Co₂HgO₄ (Fd3̄m, #227) | DFT-r2SCAN | average volume per atom 10.6 Å³ per atom
B₄ThV (Cmmm, #65) | DFT-PBE | average volume per atom 10.9 Å³ per atom
NpPd₃Si₂ (Imma, #74) | DFT-PBE | average volume per atom 17.1 Å³ per atom
YMn4Cu2Ge2 (I4/mmm) | r2SCAN+rVV10 | average volume per atom 15.8 Å³ per atom
Cl₄LiOTa (C2/m, #12) | r2SCAN+rVV10 | average volume per atom 20.7 Å³ per atom
GdO₄RbTi (P4/nmm, #129) | DFT-PBE | average volume per atom 14.7 Å³ per atom
Cs3W5S10F3 (P1) | r2SCAN+rVV10 | average volume per atom 22.3 Å³ per atom
ScSe₃Y (Fdd2, #43) | r2SCAN+rVV10 | average volume per atom 26.1 Å³ per atom
BNaO₄Si (I4̄, #82) | DFT-r2SCAN | average volume per atom 10.7 Å³ per atom; vs experiment: BNaO4Si (P63): volume = 10.25 Å³/atom (diffraction)
ClF (P21/c) | r2SCAN+rVV10 | average volume per atom 18.3 Å³ per atom
Bi4(Te2O10)(IO3)2Cl2 (Cc) | DFT-r2SCAN | average volume per atom 16.6 Å³ per atom; vs experiment: volume = 16.33 Å³/atom (293 K, diffraction)
CoCs₂F₆Na (R3̄m, #166) | r2SCAN+U | average volume per atom 17.0 Å³ per atom
yttrium hafnate (Ama2, #40) | DFT-r2SCAN | average volume per atom 12.9 Å³ per atom
Br₇Mo₂Rb (C2, #5) | r2SCAN+rVV10 | average volume per atom 28.7 Å³ per atom
PtTeSe (P3m1) | r2SCAN+D3 | average volume per atom 22.5 Å³ per atom
F₂O₅Si₃ (Ama2, #40) | DFT-r2SCAN | average volume per atom 23.1 Å³ per atom